First-principles data

When Mg₅SSeTe₃ (No. 160) (-1.6% uniaxial strain parallel to [0001]) is calculated with r²SCAN (remark: without LO-TO splitting), the maximum zone-center phonon frequency (no LO-TO splitting) is 376 1/cm. We ran GGA-PBEsol on Ba₂InO₃Br (No. 129) and found that its atomic volume is 20 Å^3/atom. We ran PET-OMAD-S (machine-learned potential) on PtBiTe (No. 31) (+0.8% uniaxial strain parallel to [001]) (remark: without LO-TO splitting) and found that its maximum zone-center phonon frequency (no LO-TO splitting) is 159 1/cm. We ran HSE on Ga₃Al₂N₄P (No. 160) (under biaxial strain of +1% in the (101̄0) plane) and found that its atomic volume is 13 Å^3/atom. We ran LDA on Zr₂FeRh (No. 123) and found that its near-Fermi-level density of states (DOS, window half-width ≈ 0.2 eV) is 0.771 states/eV per atom, its average Fermi velocity is 3.805 10⁵ m/s, its DOS spin polarization near EF is 25.81 % and its maximum site-projected spin moment is 0.894 μ_B. When AlPdNiIn (No. 216) is calculated with SOGGA11 (remark: without LO-TO splitting), the maximum zone-center phonon frequency (no LO-TO splitting) is 198 1/cm. We ran r2SCAN+D3(BJ) on MgCu₂SiS₂TeSe (No. 1) and found that its effective mass of electrons is 0.24 m_0. We ran r²SCAN on TiMoRu₃Ir₃ (No. 99) and found that its near-Fermi-level density of states (DOS, window half-width ≈ 0.2 eV) is 0.783 states/eV per atom. When InGaBP₃ (No. 44) is calculated with r²SCAN, the calculated minimum direct band gap is 0.687 eV. We ran SCAN0 on yttrium oxyorthogermanate (No. 36) (under biaxial strain of +2% in the (001) plane, other dimensions fixed) and found that its calculated band-gap energy is 4.8 eV. We ran WC on Ba₂InO₃F (No. 129) (under biaxial strain of +1% in the (001) plane) and found that its calculated band-gap energy is 2.2 eV. When unstrained Ba2InO3F (P4/nmm) is measured, the band gap is 4.28 eV (powder, diffuse reflectance). We ran LDA on baddeleyite-type titanium(IV) oxide (No. 14) (applied [100]–[010] shear of +1.5%) and found that its calculated minimum direct band gap is 2.200 eV. As measured, unstrained TiO2 (anatase, I41/amd) has a smallest direct gap of 3.5 eV.